| compound | symmetry | system | measured | theory | remark | largest atomic spin magnetic moment [μ_B] |
|---|---|---|---|---|---|---|
| KOsF6 | R-3, #148 | - | - | optPBE-vdW | - | 2.193 |
| AgCrTiS4 | I212121, #24 | - | - | N12 | - | 2.695 |
| Zn2MnPN4 | Fmm2, #42 | - | - | r²SCAN+rVV10 | - | 3.451 |
| InMnGaF6 | P312 | - | - | DFT (r2SCAN) | - | 4.437 |
| Mn3N2 | P4/mmm | - | Mn3N2 (I4/mmm): ordered moment = 3.4 μB (for Mn, 11 K, neutron powder diffraction) | hybrid DFT (HSE06) | - | 3.827 |
| Rb2NiF4 | I4/mmm, #139 | - | - | MS-PBEl | - | 1.709 |
| MnCrF5 | C2/c, #15 | - | - | HLE17 | - | 4.692 |
| CuAl2O4 | Fd-3m, #227 | - | - | hybrid DFT (HSE06) | - | 0.652 |
| KLiRhF6 | P312, #149 | - | - | DFT (r2SCAN) | - | 0.657 |
| KMnCl3 | I4/mcm, #140 | - | KMnCl3 (β, Pnma): ordered moment = 3.78 μB (for Mn, spiral magnetic structure) | r²SCAN+rVV10 | - | 4.487 |
| (001)-oriented CsMoO3 surface | P21/m, #11 | 14.2 Å slab | - | BLYP | - | 0.833 |
| (110)-oriented Rb3CrH6 surface | Fm-3m, #225 | 9.3 Å slab | - | hybrid DFT (HSE06) | - | 2.431 |
| (100)-oriented Cs2RbMnO4 surface | Imm2, #44 | 9.4 Å slab | - | HISS | - | 1.713 |
| ilmenite NiTiO3 | R-3 | - | ordered moment = 2.2 μB (trigonal, for Ni, 4.2 K) | EV93 | not the ground state | 1.571 |
| SrCoAsO6 | P312, #149 | - | - | r²SCAN+rVV10 | - | 1.333 |
| Zr2Ti4CrN7 | I4/mmm, #139 | vanadium atom occupying a titanium lattice site (site 2 of 2), doped with 5% vanadium | - | hybrid DFT (HSE06) | not the ground state | 2.762 |